Rb2NaRhF6 (space group Fm-3m) / GGA-PBE / volume 16.2 Å³/atom; vs expt.: volume = 15.31 Å³/atom (diffraction)
BaPtPbF (space group P4/nmm) / r²SCAN / volume 24.8 Å³/atom
SbBO₂F₂ (space group Cc) / r²SCAN+D4 / volume 12.2 Å³/atom
VTcOF₅ (space group P2/c) / r²SCAN+U / volume 12.9 Å³/atom
Nb5Ni4P4 (space group I4/m) / GGA-PBE / volume 13.5 Å³/atom
Rb2HgPdF6 (space group I4/m) / r²SCAN / volume 17.2 Å³/atom
YOI (space group P4/nmm) / GGA-PBE / volume 26.9 Å³/atom
Na5B3O6(C2O4) (space group P-1) / r²SCAN / volume 12.7 Å³/atom